formula & symmetry & system & theory & remark & result & experiment \\
\hline
trigonal CdPbSnSe₃ & P3m1, trigonal & - & PBEsol & - & volume 25.7 Å³/atom & - \\
trigonal TlMgScCl₆ & P312, trigonal & - & r2SCAN & - & formation energy -2.09 eV/atom & - \\
Heusler MnCo2Si & Fm-3m & +4.5% biaxial strain in the (110) plane, other dimensions held & v2-sregTM & - & net magnetic moment 1.25 μB/atom & unstrained MnCo2Si (Heusler L2_1, Fm-3m): saturation moment per atom = 1.25 μB (low temperature magnetometry) \\
tetragonal ordered AlP₀.₇₅As₀.₂₅ & P4̄m2, tetragonal & +2% equibiaxial strain in (001) & PBEsol & - & volume 21.4 Å³/atom & - \\
cubic GaNbO₄ & F4̄3m, cubic & - & DD-RSH-CAM & - & computed band gap 9.43 eV & - \\
rhombohedral HgInAsSe & R3m, rhombohedral & - & LDA & - & formation energy -0.23 eV/atom & - \\
orthorhombic Mn₃Ga₂Al & Cmmm, orthorhombic & [010], [001] shear strain component = +4.5% & PBEsol & without LO-TO splitting & highest zone-center phonon frequency 347 cm-1 & - \\
tetragonal HfMo₂VC₄ & I4/mmm, tetragonal & - & HSE06 & - & density of states within about 0.2 eV of the Fermi level 0.416 states/eV per atom & - \\
cubic Mo₃Ni & Pm3̄n, cubic & - & HSE06 & - & formation energy 0.16 eV/atom & - \\
orthorhombic Sr₃SiO & Imma, orthorhombic & - & PBEsol & - & lattice constant a 7.050 Å; lattice constant b 9.989 Å; lattice constant c 7.091 Å; density 4.082 g/cm³; mean distance to the nearest neighbour 2.647 Å & - \\
orthorhombic HfAl₂ & Cmmm, orthorhombic & - & optB86b-vdW & - & computed band gap 0.00 eV & - \\
LiK2BiCl6 & R3 & - & HISS & - & volume 27.8 Å³/atom & - \\